{"formula": "Hf2IrCuGe2", "sg": "I-42d", "xc": "HSE06 hybrid DFT", "E_f [eV atom⁻¹]": -0.70}
{"formula": "GaGeSiP", "sg": "R3m, rhombohedral", "xc": "r2SCAN meta-GGA", "E_f [eV atom⁻¹]": -0.24}
{"formula": "manganese difluoride", "sg": "C2/m, monoclinic", "xc": "r²SCAN+U", "E_f [eV atom⁻¹]": -2.93, "experiment": "MnF2 (P42/mnm): formation enthalpy = -803 kJ/mol (298 K)"}
{"formula": "AgScSe2", "sg": "I41/amd", "xc": "r2SCAN meta-GGA", "E_f [eV atom⁻¹]": -1.22}
{"formula": "Na16Ga4GeTe12", "sg": "I23, cubic", "xc": "r2SCAN meta-GGA", "E_f [eV atom⁻¹]": -0.88}
{"formula": "ScTa2CN2", "sg": "R-3m, rhombohedral", "xc": "revTPSS", "E_f [eV atom⁻¹]": -1.35}
{"formula": "Li3AgIn4Se4S4", "sg": "R3m", "xc": "r²SCAN+rVV10", "E_f [eV atom⁻¹]": -0.91}
{"formula": "Dy2MgTiO6", "sg": "Pm, monoclinic", "xc": "r2SCAN meta-GGA", "E_f [eV atom⁻¹]": -3.53}
{"formula": "BaFe2N2", "sg": "Pmmn", "xc": "r2SCAN meta-GGA", "E_f [eV atom⁻¹]": -0.32}
{"formula": "HfTi3Ir4GeSb3", "sg": "P-43m", "xc": "r2SCAN meta-GGA", "E_f [eV atom⁻¹]": -0.89}
{"formula": "TiMoB4", "sg": "P6/mmm", "xc": "r2SCAN meta-GGA", "E_f [eV atom⁻¹]": -0.71}
{"formula": "HfSiTe3", "sg": "R-3, rhombohedral", "xc": "vdW-DF3-opt2", "E_f [eV atom⁻¹]": -0.41}
{"formula": "HgGaAsCl2", "sg": "Fddd, orthorhombic", "xc": "r2SCAN meta-GGA", "E_f [eV atom⁻¹]": -0.81}
{"formula": "LiPr4Ga12", "sg": "Im-3m, cubic", "xc": "r2SCAN meta-GGA", "E_f [eV atom⁻¹]": -0.56}
{"formula": "Ba2CaLa2Ce3O12", "sg": "Amm2, orthorhombic", "xc": "r2SCAN meta-GGA", "E_f [eV atom⁻¹]": -3.47}
{"formula": "tungsten dioxide", "sg": "P21, monoclinic", "xc": "HSE06 hybrid DFT", "E_f [eV atom⁻¹]": -1.91, "experiment": "WO2 (P21/c): formation enthalpy = -589.6 kJ/mol (298 K, Kubaschewski thermochemical tables)"}
{"formula": "Pb2Re2O9", "sg": "C2/c, monoclinic", "xc": "r2SCAN meta-GGA", "E_f [eV atom⁻¹]": -1.62}
{"formula": "Si11As4", "sg": "C2/m", "xc": "r2SCAN meta-GGA", "E_f [eV atom⁻¹]": -0.04}
{"formula": "TiGeO4", "sg": "I41md, tetragonal", "xc": "HSE06 hybrid DFT", "E_f [eV atom⁻¹]": -2.40}
{"formula": "Sr4Ti4N7", "sg": "P-42m", "xc": "r2SCAN meta-GGA", "E_f [eV atom⁻¹]": -1.48}
{"formula": "wurtz-kesterite Ag2CdSnS4", "xc": "r2SCAN meta-GGA", "E_f [eV atom⁻¹]": -0.46, "experiment": "Ag2CdSnS4 (phase not stated): formation enthalpy = -383.3 kJ/mol (298 K)"}
{"formula": "Hg2GaTe3Br", "sg": "Pc, monoclinic", "xc": "r²SCAN+rVV10", "E_f [eV atom⁻¹]": -0.34}
{"formula": "HfTi2TaN4", "sg": "I4/mmm, tetragonal", "xc": "r2SCAN meta-GGA", "E_f [eV atom⁻¹]": -1.69}
{"formula": "MoNOF7", "sg": "R3m", "xc": "r²SCAN+rVV10", "E_f [eV atom⁻¹]": -2.03}